When tetragonal Fe-Co-Pt compound Fe2CoPt in #123 is calculated with the learned potential PET-OMATPES, at its own relaxed structure and not DFT's, the volume in a learned potential, at its own relaxed structure is 12.92 Å³ per atom, the formation energy in a learned potential, at its own relaxed structures is -0.213 eV per atom and the energy above rivals in a learned potential, at its own relaxed structures is 76 meV per atom.
We ran the learned potential PET-OMATPES, at its own relaxed structure and not DFT's on tetragonal lanthanum manganese nickel antimonide La2Mn2NiSb4 in #99 and found that its volume in a learned potential, at its own relaxed structure is 24.37 Å³ per atom, its formation energy in a learned potential, at its own relaxed structures is -0.777 eV per atom and its energy above rivals in a learned potential, at its own relaxed structures is 120 meV per atom.
When monoclinic MnBO3 in #15 is calculated with the learned potential PET-OMATPES, at its own relaxed structure and not DFT's, the volume in a learned potential, at its own relaxed structure is 8.99 Å³ per atom, the formation energy in a learned potential, at its own relaxed structures is -2.324 eV per atom and the energy above rivals in a learned potential, at its own relaxed structures is -4 meV per atom.
We ran the learned potential PET-MAD, at its own relaxed structure and not DFT's on rhombohedral BiBO3 (bismuth orthoborate) in #148 and found that its volume in a learned potential, at its own relaxed structure is 12.61 Å³ per atom, its formation energy in a learned potential, at its own relaxed structures is -1.855 eV per atom and its energy above rivals in a learned potential, at its own relaxed structures is 141 meV per atom. Experimentally, BiBO3 (P21/c) has a volume of 13.07 Å³/atom (diffraction).
When tetragonal aluminum zirconium telluride AlZrTe in #129 is calculated with the learned potential PET-MAD, at its own relaxed structure and not DFT's, the volume in a learned potential, at its own relaxed structure is 22.39 Å³ per atom, the formation energy in a learned potential, at its own relaxed structures is -0.752 eV per atom and the energy above rivals in a learned potential, at its own relaxed structures is 100 meV per atom.
When cubic potassium palladium chromium fluoride KPdCrF6 in #216 is calculated with the learned potential PET-OMATPES, at its own relaxed structure and not DFT's, the volume in a learned potential, at its own relaxed structure is 14.95 Å³ per atom, the formation energy in a learned potential, at its own relaxed structures is -2.553 eV per atom and the energy above rivals in a learned potential, at its own relaxed structures is 34 meV per atom.
We ran the learned potential PET-MAD, at its own relaxed structure and not DFT's on monoclinic ordered LuIBr0.5Cl1.5 in #5 and found that its volume in a learned potential, at its own relaxed structure is 46.77 Å³ per atom, its formation energy in a learned potential, at its own relaxed structures is -2.142 eV per atom and its energy above rivals in a learned potential, at its own relaxed structures is 15 meV per atom.
We ran the learned potential PET-OMATPES, at its own relaxed structure and not DFT's on triclinic MnSbF8 in #2 and found that its volume in a learned potential, at its own relaxed structure is 13.02 Å³ per atom, its formation energy in a learned potential, at its own relaxed structures is -2.564 eV per atom and its energy above rivals in a learned potential, at its own relaxed structures is 30 meV per atom.
We ran the learned potential PET-MAD, at its own relaxed structure and not DFT's on orthorhombic K-Na-Pd compound KNaPd in #62 and found that its volume in a learned potential, at its own relaxed structure is 28.76 Å³ per atom, its formation energy in a learned potential, at its own relaxed structures is 0.058 eV per atom and its energy above rivals in a learned potential, at its own relaxed structures is 142 meV per atom.
When monoclinic copper titanium oxide CuTi2O5 in #15 is calculated with the learned potential PET-MAD, at its own relaxed structure and not DFT's, the volume in a learned potential, at its own relaxed structure is 10.40 Å³ per atom, the formation energy in a learned potential, at its own relaxed structures is -2.593 eV per atom and the energy above rivals in a learned potential, at its own relaxed structures is 92 meV per atom.
When tetragonal manganese ruthenium rhodium arsenide MnRuRhAs in #129 is calculated with the learned potential PET-OMATPES, at its own relaxed structure and not DFT's, the volume in a learned potential, at its own relaxed structure is 13.85 Å³ per atom, the formation energy in a learned potential, at its own relaxed structures is -0.355 eV per atom and the energy above rivals in a learned potential, at its own relaxed structures is 84 meV per atom.
When ThMn2C in P4/nmm is calculated with the learned potential PET-OMATPES, at its own relaxed structure and not DFT's, the volume in a learned potential, at its own relaxed structure is 17.08 Å³ per atom, the formation energy in a learned potential, at its own relaxed structures is -0.214 eV per atom and the energy above rivals in a learned potential, at its own relaxed structures is 75 meV per atom.
When rhombohedral lanthanum manganese nitride LaMn3N3 in #148 is calculated with the learned potential PET-OMATPES, at its own relaxed structure and not DFT's, the volume in a learned potential, at its own relaxed structure is 13.22 Å³ per atom, the formation energy in a learned potential, at its own relaxed structures is -0.662 eV per atom and the energy above rivals in a learned potential, at its own relaxed structures is 194 meV per atom.
When monoclinic copper protactinium oxide CuPa2O6 in #14 is calculated with the learned potential PET-MAD, at its own relaxed structure and not DFT's, the volume in a learned potential, at its own relaxed structure is 12.59 Å³ per atom, the formation energy in a learned potential, at its own relaxed structures is -3.133 eV per atom and the energy above rivals in a learned potential, at its own relaxed structures is 34 meV per atom.
When trigonal cerium nickel aluminum germanide Ce3Ni4Al8Ge14 in #164 is calculated with the learned potential PET-OMATPES, at its own relaxed structure and not DFT's, the volume in a learned potential, at its own relaxed structure is 19.90 Å³ per atom, the formation energy in a learned potential, at its own relaxed structures is -0.358 eV per atom and the energy above rivals in a learned potential, at its own relaxed structures is 96 meV per atom.
We ran the learned potential PET-OMATPES, at its own relaxed structure and not DFT's on rhombohedral potassium chromium oxide K3Cr4O12 in #146 and found that its volume in a learned potential, at its own relaxed structure is 15.81 Å³ per atom, its formation energy in a learned potential, at its own relaxed structures is -2.065 eV per atom and its energy above rivals in a learned potential, at its own relaxed structures is 47 meV per atom.